DFT results

Cd₄HgS₃Te₂ (R3m) ([112̄0]–[11̄00] shear strain: +6.75%) was studied in PBEsol+D3(BJ), where its computed band gap Eg equals 0.00 eV. Lu4SnC2Sb (P-6m2) (on the lattice of Sc4SnC2Sb) was studied in HSE12s, where its computed band gap Eg equals 0.00 eV. Ge2STeSe2 (Cm) (on the lattice of Si2STeSe2) was studied in DD-RSH-CAM, where its computed band gap Eg equals 1.89 eV. SrPbSn2O6 (R3) (+1.6% uniaxial strain along [0001], other dimensions held) was studied in DD-r2SCANH+SOC, where its computed band gap Eg equals 4.42 eV. As₂Ga₇N₅ (R3m) was studied in hybrid DFT (HSE06), where its computed band gap Eg equals 0.00 eV. Within DFT (LDA), digallium pentatelluride (I4/m) is found to have a computed band gap Eg of 0.92 eV. In the lab, Ga2Te5 (I4/m) shows a smallest direct gap of 1.36 eV (film, optical absorption corrected for scattering). Within hybrid DFT (HSE06), thorium oxide (Fm3̄m) (under 9 GPa pressure) is found to have a computed band gap Eg of 6.21 eV. In the lab, ThO2 (fluorite (cubic), Fm-3m) at ambient pressure shows a band gap of 5.4 eV (single crystal, spectroscopic ellipsometry). PtTe2 (P-3m1) (-1.6% biaxial strain in the (0001) plane) was studied in hybrid DFT (HSE06), where its computed band gap Eg equals 0.00 eV. Experiment gives PtTe2 (1T monolayer, P-3m1) a band gap of 0.51 eV (monolayer, film, scanning tunneling spectroscopy). Within r2SCAN0, CaF₆Sn (Fm3̄m) is found to have a computed band gap Eg of 9.45 eV. Within DSH, Mg₂O₆SbY (R3̄) is found to have a computed band gap Eg of 7.35 eV. ordered Si₀.₅Ge₀.₅O₂ (Cc) was studied in hybrid DFT (HSE06), where its computed band gap Eg equals 6.65 eV. BaBi₂CaI₂O₄ (Amm2) (+3% biaxial strain parallel to (001)) was studied in hybrid DFT (HSE06), where its computed band gap Eg equals 3.71 eV. Ge₂S₃SbScSe₂ (Cm) was studied in r2SCAN+rVV10, where its computed band gap Eg equals 0.88 eV. CdMg₂O₄Zn (P4̄m2) (ε_[001] = +1%, uniaxial) was studied in M06-SX, where its computed band gap Eg equals 3.17 eV. defect chalcopyrite manganese selenogallate was studied in hybrid DFT (HSE06), where its computed band gap Eg equals 2.46 eV. Experimentally, it has a band gap of 2.67 eV (defective chalcopyrite, single crystal, 0 K, temperature-dependent optical absorption). Within r2SCAN+D3(BJ)-ATM, Au₂GeS₄Zn (I4̄2m) (fixed Ag₂ZnGeS₄ cell) (remark: doubtful: the gap is so narrow that the bands may be crossed or inverted) is found to have a computed band gap Eg of 0.04 eV.